First-principles data

Crystal  Symmetry  System  Theory  Result  measured
rock-salt HfC  -  -  PBE  V/N 12.3 A^3/atom  -
TaGa3  I4/mmm  -  LDA  V/N 15.0 A^3/atom  volume 16.05 Å³/atom (diffraction)
InAlP2  P3m1  ε_biax = -3% in the (0001) plane  PBEsol  incompressibility 90 GPa  -
Cs4ClF3  Pm-3m  -  PBEsol  density ρ 4.144 g/cm3; avg. NN distance rNN 3.150 Å; unit cell dimension a 6.300 Å; mean separation ⟨d⟩ between fluorine and its 6 closest neighbors 3.150 Å; mean separation ⟨d⟩ between chlorine and its 6 closest neighbors 3.150 Å  -